DFT results

| compound | symmetry | case | method | remark | calculated band gap [eV] | experiment |
|---|---|---|---|---|---|---|
| Sc2InAl2N5 | R-3m | -1.2% biaxial strain parallel to (0001) | HSE06 | - | 1.91 | - |
| AuSn2 | Pnnm | +4.5% biaxial strain in (010), no Poisson relaxation | HSE06 | - | 0.00 | unstrained AuSn2 (Pbca): band gap = 0 eV (a metal, no gap) |
| ZrNbAl | I4/mmm | - | HSE12s | - | 0.00 | - |
| 6H-Ba3SrTa2O9 | - | - | M05 | - | 6.92 | - |
| LiAgS | Cmme | - | HSE06 | - | 2.64 | - |
| NaTlCdSe2 | C2/m | - | optB88-vdW | - | 1.07 | - |
| MgYCu2Si2 | P-3m1 | at the lattice parameters of MgYPt2Si2 | LDA | - | 0.00 | - |
| Sr2CaAl3 | P4/mmm | at the lattice parameters of Sr2CaMg3 | BLYP | - | 0.00 | - |
| Mn3Rh | Pm-3m | +2.25% biaxial strain parallel to (001) | PBEsol+SOC | - | 0.00 | - |
| Hf2Ti2CN | Cmmm | - | optB88-vdW | - | 0.00 | - |
| TiTaNb2Mo4 | R-3m | at the lattice parameters of TiTaW2Mo4 | rVV10 | - | 0.00 | - |
| half-Heusler ScAuSn | F-43m | - | PBE0 | - | 0.99 | - |
| HfPtGe2 | P4/nmm | at the lattice parameters of HfCoGe2 | HSE06 | - | 0.00 | - |
| barium trisulfide | Aea2 | ε_[010] = -2.4%, uniaxial | GLLB-SC | - | 2.44 | BaS3 (P-421m): band gap = 2.6 eV (film, 295 K, optical transmission) |
| Nb6C2O3N | Cm | - | HSE06 | - | 0.00 | - |
| Ti3TeS5 | Cm | - | HSE06+D3(BJ) | doubtful | 0.37 | - |
| Ti3V3C2N4 | P3m1 | - | HSE06 | - | 0.00 | - |
| Ge3Al5 | Cmmm | - | HISS+SOC | doubtful: it relaxed to a cell whose proportions differ from the given one's by over 8% | 0.00 | - |
| dimercury diiodide | Cmme | - | HSE06+D3(BJ) | - | 0.00 | HgI (I4/mmm): band gap = 2.37 eV (at 300 K, by optical absorption, on a single crystal) |
| Al5As3Sb2 | I-4m2 | - | revPBE0 | - | 2.34 | - |
| Sc3NbO | Pm-3m | - | HSE06 | - | 0.00 | - |
| Cu2IrHg | P4/mmm | - | HSE03 | - | 0.00 | - |
| wurtzite beryllium monoxide | - | -1% biaxial strain parallel to (10-10) | HSE06 | - | 9.74 | unstrained BeO (P63mc): band gap = 10.5 eV (300 K, average over anisotropy) |
| Mg2Zn3STe4 | R3m | +1.5% biaxial strain in (11-20), no Poisson relaxation | CAM-B3LYP | - | 4.42 | - |